At the DFT (r2SCAN) level, NiRuAl2 [Fm-3m] shows an average volume per atom of 12.5 Å³/atom.
At the DFT (r2SCAN) level, Zn$_{2}$Ba$_{4}$SiSb$_{3}$ [Cm] shows an average volume per atom of 35.0 Å³/atom.
According to r2SCAN+rVV10, Li2EuTe2 [P-3m1] has an average volume per atom of 27.6 Å³/atom.
At the DFT (PBE) level, Th$_{2}$CaN$_{3}$ [P$\bar{3}$m1] shows an average volume per atom of 17.1 Å³/atom.
At the DFT (r2SCAN) level, PbThP$_{2}$O$_{8}$ [I$\bar{4}$m2] shows an average volume per atom of 13.7 Å³/atom.
At the DFT (r2SCAN) level, Ga$_{2}$CdAg$_{2}$S$_{5}$ [P2$_{1}$] shows an average volume per atom of 22.4 Å³/atom.
At the DFT (r2SCAN) level, NiBaP [Cmce] shows an average volume per atom of 22.5 Å³/atom.
At the DFT (r2SCAN) level, SnRu$_{2}$Er$_{2}$ [Cmmm] shows an average volume per atom of 22.1 Å³/atom.
At the r2SCAN+rVV10 level, CuSe$_{2}$Cl [P2$_{1}$/c] shows an average volume per atom of 23.3 Å³/atom.
According to DFT (PBE), Th$_{2}$KSi$_{6}$ [P6/mmm] has an average volume per atom of 22.3 Å³/atom.
According to DFT (r2SCAN), Y$_{2}$CF$_{2}$ [P$\bar{3}$m1] has an average volume per atom of 14.7 Å³/atom.
At the r2SCAN+rVV10 level, BiScLi [P4/nmm] shows an average volume per atom of 25.8 Å³/atom.
According to vdW-DF-cx, MgPbGe$_{2}$Cl$_{14}$ [P$\bar{3}$1c] has an average volume per atom of 30.7 Å³/atom.
At the r2SCAN+rVV10 level, CdBr [I4/mmm] shows an average volume per atom of 27.9 Å³/atom.
According to DFT (r2SCAN), BiLi$_{7}$O$_{2}$ [Fd$\bar{3}$m] has an average volume per atom of 12.2 Å³/atom.
At the r2SCAN+D4 level, ZnSbO$_{2}$Cl [P4mm] shows an average volume per atom of 17.1 Å³/atom.
According to DFT (r2SCAN), CoY$_{2}$Ge$_{6}$ [Amm2] has an average volume per atom of 19.1 Å³/atom.
At the r2SCAN+rVV10 level, AlRuSc$_{2}$ [Fm$\bar{3}$m] shows an average volume per atom of 17.6 Å³/atom.
At the r2SCAN+rVV10 level, PtY$_{3}$TeI$_{2}$ [R3m] shows an average volume per atom of 30.9 Å³/atom.
As measured, Mg3BN3 (P63/mmc) has a volume of 12.46 Å³/atom (diffraction). At the DFT (r2SCAN) level, Mg$_{3}$BN$_{3}$ [P4/mmm] shows an average volume per atom of 10.7 Å³/atom.
According to r2SCAN+rVV10, VReO6 [C2] has an average volume per atom of 12.3 Å³/atom.
At the r2SCAN+rVV10 level, HfS$_{2}$ [P6$_{3}$/mmc] shows an average volume per atom of 22.3 Å³/atom.
According to DFT (r2SCAN), Sc$_{2}$Ba$_{3}$O$_{5}$I$_{2}$ [I4/mmm] has an average volume per atom of 21.9 Å³/atom.
As measured, MgNaH3 (Pnma) has a volume of 11.39 Å³/atom (diffraction). At the DFT (r2SCAN) level, MgNaH$_{3}$ [R$\bar{3}$c] shows an average volume per atom of 11.0 Å³/atom.
At the DFT (r2SCAN) level, ordered Mg$_{0.75}$Zn$_{0.25}$O [Pm$\bar{3}$m] shows an average volume per atom of 9.4 Å³/atom.
According to DFT (r2SCAN), Zr$_{2}$Si$_{2}$AsTe [I4/mmm] has an average volume per atom of 21.2 Å³/atom.
According to r2SCAN+rVV10, SnPm$_{2}$I$_{2}$ [R$\bar{3}$m] has an average volume per atom of 37.1 Å³/atom.
At the r2SCAN+rVV10 level, KLaBe3O5 [P3] shows an average volume per atom of 12.3 Å³/atom.
As measured, LaSF (P4/nmm) has a volume of 19.09 Å³/atom (diffraction). According to r2SCAN+rVV10, LaSF [P4/nmm] has an average volume per atom of 18.9 Å³/atom.
Experimentally, PbHgP14 (Pnma) has a volume of 21.27 Å³/atom (diffraction). At the DFT (r2SCAN) level, PbHgP$_{14}$ [Pnma] shows an average volume per atom of 22.5 Å³/atom.
According to DFT (r2SCAN), AgLi$_{3}$Cl$_{4}$ [R3m] has an average volume per atom of 27.7 Å³/atom.
According to DFT (r2SCAN), ZnCuAgI$_{4}$ [I$\bar{4}$] has an average volume per atom of 33.8 Å³/atom.